Computed values

compound, space group, system, theory, remark, result, observed
In2AsSb, R3m, "(11-20) surface, 8.9 Å film", PBE+D3(BJ), -, computed bandgap energy 0.82 eV, "InAs0.50Sb0.50 (alloy, zinc blende, F-43m): band gap 0.11 eV (film, 5 K, magneto-infrared transmission)"
monoclinic SnSi₇Ge₃C₅, Cm, -, RPBE, doubtful: it includes the strain energy of another functional's geometry, "E_mix (ref. SnSi₇Ge₈ and SnSi₇C₈, both I-4m2) 433.1 meV atom⁻¹", -
cubic zirconium(IV) carbide, -, "(001) surface plane, 9.3 Å thin film", GGA-PBEsol, -, surface energy 1.84 J m-2, ZrC (Fm-3m): mean surface energy 0.9 J/m²
rhombohedral TiTaCN, R3m, "vanadium incorporated on the Ti sublattice, 1 of 13 replaced", r²SCAN, -, substitutional energy 1.43 eV, -
hexagonal NbMoSe₄, P-6m2, "neutral Mo-on-Nb antisite defect (Mo_Nb), 24-atom supercell", GFN1-xTB (tight binding), -, "near-Fermi-level density of states (DOS, window half-width ≈ 0.4 eV) 0.426 states/eV per atom", -
tetragonal Ga₃PAs₂, I-4m2, "(100) surface plane, 4.0 Å thin film", r2SCAN+D3(BJ), -, IP 5.49 eV, -
monoclinic RuCoNi, P2₁/m, -, PET-OMat-S (machine-learned potential), -, ΔE_f 0.14 eV atom⁻¹, -
monoclinic CoPdNi₂, C2/m, -, MACE-MPA-0 (machine-learned potential), -, lowest zone-centre optic mode frequency (negative when imaginary) 122.4 cm^-1, -
trigonal TiAsCl, P3m1, -, GGA-PBEsol, doubtful: it includes the strain energy of another functional's geometry, ΔE_f -0.95 eV atom⁻¹, -
tetragonal ZrCoNiSi₂, I-4m2, "Hf incorporated on the Zr sublattice (Hf_Zr), 1 of 5 replaced", GGA-PBEsol, -, substitutional energy 0.30 eV, -
triclinic TaNb₅C₂N₄, P1, "neutral Nb-site vacancy (V_Nb) (site 3 of 5), 24-atom supercell", SCAN, -, "near-Fermi-level density of states (DOS, window half-width ≈ 0.4 eV) 0.326 states/eV per atom", -
gamma-gallium monoselenide, -, "two-dimensional (2D) nanosheet, 3L", optB88-vdW, -, EA 4.33 eV, GaSe (phase not stated): electron affinity 3.35 eV
monoclinic PtPdTe₂S₂, Pm, "Cl incorporated on the S sublattice (Cl_S) (next to 2 Pd and 1 Pt), 1 of 8 replaced", r2SCAN+D3(BJ), doubtful: the cell's symmetry or starting geometry may have kept it from a lower structure, substitutional energy -0.15 eV, -
cuprostibite (dicopper antimonide), -, "(001) surface plane, 12.3 Å thin film", PBE+D3(BJ), doubtful: it includes the strain energy of another functional's geometry, surface energy 1.15 J m-2, -
tetragonal BaZn₂P₂, I4/mmm, "(101) surface plane, 11.4 Å thin film", revPBE, -, computed minimum direct energy gap 0.610 eV, -
tetragonal Sc₃In₂N₅, I4/mmm, -, PET-MAD-S 1.6 (machine-learned potential), -, C44 138.4 GPa; Hill-averaged Poisson ratio 0.225; longitudinal sound velocity v_l (polycrystalline) 7.711 km s⁻¹; polycrystalline shear wave velocity 4.596 km s⁻¹; Debye temperature from elastic constants 664.4 K, -
monoclinic SnSi₅, P2/m, -, GGA-PBEsol, doubtful, Debye temperature from elastic constants 464.2 K, -
hexagonal CaFeOS, P6₃mc, -, GGA-PBEsol, not the ground state, "near-Fermi-level density of states (DOS, window half-width ≈ 0.4 eV) 0.606 states/eV per atom; spin polarisation near the Fermi level -75.86 %; largest on-site spin moment 2.895 μ_B", -
monoclinic HgP₄, P2₁/c, "(010) surface plane, 15.6 Å thin film", r²SCAN, -, IP 5.12 eV, -
rhombohedral scandium orthoaluminate, R32, "Ti incorporated on the Sc sublattice (Ti_Sc), 1 of 8 replaced", AM05, -, total magnetization of the cell 1 μ_B; largest on-site spin moment 0.689 μ_B, -
rhombohedral BaPb₃, R-3m, "(0001) surface plane, 22.9 Å thin film", GGA-PBEsol, -, "near-Fermi-level density of states (DOS, window half-width ≈ 0.2 eV) 0.509 states/eV per atom", -
monoclinic Cu₂InAlO₄, P2/m, -, SevenNet-l3i5 (machine-learned potential), -, shear modulus (VRH average) 52.72 GPa; E_VRH 141.6 GPa; Hill-averaged Poisson ratio 0.343, -
GaAlO3, R-3, "Zn substituting for Al, 25% Zn", GGA-PBE, -, total magnetization of the cell 1 μ_B; largest on-site spin moment 0.121 μ_B, -
rock-salt LaSe, Fm-3m, "(110) surface, 8.5 Å film", DFT-LDA, -, "near-Fermi-level density of states (DOS, window half-width ≈ 0.2 eV) 0.637 states/eV per atom", -